DFT results

palladium silicide (Pd$_2$Si) (P$\bar{6}$2m, hexagonal) by MS1 => cell volume per atom 13.9 Å^3/atom; vs expt.: volume = 13.94 Å³/atom (diffraction)
potassium strontium phosphide (KSrP) (F$\bar{4}$3m, cubic) by MS2 => cell volume per atom 33.6 Å^3/atom
L21 NbFe$_2$Al, -1% biaxial strain in the (110) plane by SevenNet-l3i5 (machine-learned potential) => cell volume per atom 12.9 Å^3/atom
TaAgCu4 (F-43m) by DFT-LDA => cell volume per atom 12.6 Å^3/atom
C15 TaV2 (Fd-3m) by r2SCAN meta-GGA => cell volume per atom 15.0 Å^3/atom; vs expt.: volume = 15.29 Å³/atom (diffraction)
zirconium phosphide (ZrP) (R3m, rhombohedral) by HSE06 hybrid DFT => cell volume per atom 18.4 Å^3/atom; vs expt.: ZrP (Fm-3m): volume = 18.30 Å³/atom (diffraction)
LaCuGe$_2$Si (I4mm, tetragonal) by MACE-MPA-0 (machine-learned potential) => cell volume per atom 19.4 Å^3/atom
yttrium gold silicide (YAu$_2$Si$_2$) (I4/mmm, tetragonal) by DFT-LDA => cell volume per atom 17.7 Å^3/atom